{"compound": "MgZr4InC2", "space_group": "#187", "method": "GGA-PBEsol", "cell volume per atom [Å³/atom]": 18.3}
{"compound": "Hf4NbS8Te2", "space_group": "#156", "method": "r²SCAN+rVV10", "cell volume per atom [Å³/atom]": 23.3}
{"compound": "Ga7P2As3Sb2", "space_group": "#8", "system": "at 0.5 GPa", "method": "PET-MAD-S 1.6+D3(BJ) (machine-learned potential)", "cell volume per atom [Å³/atom]": 23.1}
{"compound": "ReMo3O12", "space_group": "#229", "method": "PBEsol+U", "cell volume per atom [Å³/atom]": 13.5}
{"compound": "Sc2TiZnN", "space_group": "P4/mmm", "system": "-4.5% uniaxial strain along [001]", "method": "GGA-PBEsol", "cell volume per atom [Å³/atom]": 15.0}
{"compound": "AlB2-type plutonium diboride", "space_group": "#191", "system": "+2% strain applied along the [0001] axis", "method": "DFT-LDA", "remark": "not the ground state", "cell volume per atom [Å³/atom]": 10.7, "measured": "unstrained PuB2 (P6/mmm): volume = 11.57 Å³/atom (diffraction)"}
{"compound": "Fe5Pt4Ni", "space_group": "Pmmm", "method": "GGA-PBEsol", "cell volume per atom [Å³/atom]": 12.9}
{"compound": "palladium disulfide (PdS2)", "space_group": "#58", "system": "+3.6% biaxial strain parallel to (100)", "method": "SevenNet-l3i5 (machine-learned potential)", "cell volume per atom [Å³/atom]": 18.6, "measured": "unstrained PdS2 (Pbca): volume = 18.99 Å³/atom (diffraction)"}
{"compound": "CrMn2", "space_group": "Fd-3m", "method": "r2SCAN meta-GGA", "cell volume per atom [Å³/atom]": 11.0}
{"compound": "Cs2K2HgSb2", "space_group": "#166", "method": "GGA-PBEsol", "cell volume per atom [Å³/atom]": 48.6}
{"compound": "Co4Cu5", "space_group": "#139", "method": "GGA-PBEsol", "cell volume per atom [Å³/atom]": 10.9}
{"compound": "Fe3Sn4", "space_group": "#12", "system": "at 4.5 GPa", "method": "r2SCAN meta-GGA", "cell volume per atom [Å³/atom]": 18.2}